Calculated properties

[PBE+D3(BJ)] AlB2N2P (space group Cm), ε_biax = -0.5% in the (001) plane: energy relative to the unstrained structure = 0.452 meV/atom, ⟨σ∥⟩ (tension positive) = -1.127 GPa
[SevenNet-l3i5 (machine-learned potential)] Mg2InGaO5 (space group P6_3/mmc): ΔEf = -2.16 eV per atom
[LDA] GeTe (space group P6_3mc) (remark: doubtful: it includes the strain energy of another functional's geometry): energy relative to the rock-salt phase = 192.8 meV/atom
[r²SCAN] ordered Hf0.5Zr0.5N (space group P4/mmm), +1% uniaxial strain parallel to [100] (remark: without LO-TO splitting): highest-frequency Γ mode without LO–TO splitting = 514 1/cm
[GFN1-xTB (tight binding)] Si8Ge7C (space group F-43m): electronic DOS in a window of about ±0.4 eV centered on the Fermi energy = 0.178 states/eV per atom
[PBEsol] ZrSiO4 (space group F-43m): calculated smallest valence-to-conduction band gap at the same k-point = 5.002 eV
[r²SCAN] HfGeO4 (space group R-3m): ΔEf = -2.43 eV per atom
[r2SCAN+rVV10] HfGeTi2O8 (space group Pmm2), biaxially strained by -3% in the (001) plane, cell otherwise fixed: hole eff. mass (directional harmonic avg.) = 2.113 m_e, energy relative to the unstrained structure = 32.40 meV/atom, ⟨σ∥⟩ (tension positive) = -16.93 GPa
[r²SCAN] Ta3C2Si (space group P6_3/mmc): lattice constant a = 3.160 Å, lattice constant c = 17.75 Å, ρ_calc = 12.87 g/cm³, ⟨dNN⟩ = 2.279 Å, shortest C nearest-neighbour distance = 2.198 Å, d_max from C to its first coordination shell = 2.236 Å
[PBE] ordered Sc0.25In0.5Al0.25N (space group P4mm), uniaxial strain ∥ [110]: +2.4%, transverse dimensions constant: electron effective mass = 0.11 m_e
[PBE] NaLaBiI (space group P4/mmm) (remark: without LO-TO splitting): highest-frequency Γ mode without LO–TO splitting = 113 1/cm
[AM05] CoPdSi4 (space group R-3m) (remark: doubtful: the average over energy may be far from the value at the Fermi level itself, and can even change the other way): electronic DOS in a window of about ±0.4 eV centered on the Fermi energy = 0.233 states/eV per atom
[r²SCAN] CrGeTe3, sheet, +2.4% biaxial strain in its plane: largest on-site spin moment = 3.001 μ_B
[r2SCAN+rVV10] La2FeAlO6 (space group R-3), ε_biax = +3% in the (0001) plane: largest on-site spin moment = 4.092 μ_B
[PBEsol] Pt2IrAg (space group C2/m): average distance from the Pt site to its 12 nearest neighbors = 2.775 Å
[PET-OMat-S (machine-learned potential)] ScZrIr4 (space group F-43m) (remark: without LO-TO splitting): highest-frequency Γ mode without LO–TO splitting = 249 1/cm
[PBEsol] ordered Cd0.5Zn0.5S0.75Te0.25 (space group P3m1): ΔEf = -0.56 eV per atom
[BLYP] SnC3 (space group P-4m2): bulk modulus = 162 GPa
[rev-vdW-DF2] MgCu3O4 (space group P4mm): ΔEf = -1.05 eV per atom
[r²SCAN] ZrSnSe4 (space group P2/m), biaxially strained by +3% in the (100) plane, cell otherwise fixed (remark: doubtful: the k-mesh, or the interpolation on it, may be too coarse): electronic DOS in a window of about ±0.2 eV centered on the Fermi energy = 0.175 states/eV per atom
[PET-OMat-S (machine-learned potential)] Fe2CoPd (space group P4/mmm): lowest zone-center optical phonon frequency (negative if imaginary) = 111.2 1/cm
[MACE-MPA-0 (machine-learned potential)] MgTl2N2 (space group R-3m): shear modulus (VRH average) = 31.64 GPa, Hill-averaged Young's modulus = 84.24 GPa, c11 = 134.7 GPa, c12 = 64.03 GPa, c13 = 39.68 GPa, c33 = 196.3 GPa
[PBEsol] ordered Ba0.5Sr0.5TiO3 (space group P4/mmm): V/N = 12.2 A^3/atom
[PBEsol] RbSbF6 (space group R-3): ΔEf = -2.57 eV per atom
[SevenNet-0 (machine-learned potential)] Ni3Fe (space group C2/m): V/N = 10.9 A^3/atom; vs measured: Ni3Fe (Pm-3m): volume = 11.14 Å³/atom (diffraction)
[PET-OMAD-S (machine-learned potential)] ScGaSi2O7 (space group C2), under 15 GPa: V/N = 10.0 A^3/atom
[HSE06@PBE] ZnPbCl6 (space group R-3): calculated band gap = 1.64 eV
[PBEsol] NaAlSi2O6 jadeite: ΔEf = -2.77 eV per atom; vs measured: formation enthalpy = -3029.9 kJ/mol (jadeite, 298 K, calorimetry)
[SCAN] Co3Ni2Si10 (space group C2/m), uniaxial strain ∥ [010]: +3%, transverse dimensions constant: calculated band gap = 0.00 eV
[PBE+D3(BJ)] ordered Cd0.25Zn0.75Se (space group Cm), under 12 GPa: electron effective mass = 0.11 m_e
[HSE06@PBE] Pb3HfZr2O9 (space group P3m1), +3% biaxial strain in the (0001) plane, other dimensions held: calculated smallest valence-to-conduction band gap at the same k-point = 4.148 eV
[PET-OMat-S (machine-learned potential)] CdZnSeTe (space group R3m): ΔEf = -0.56 eV per atom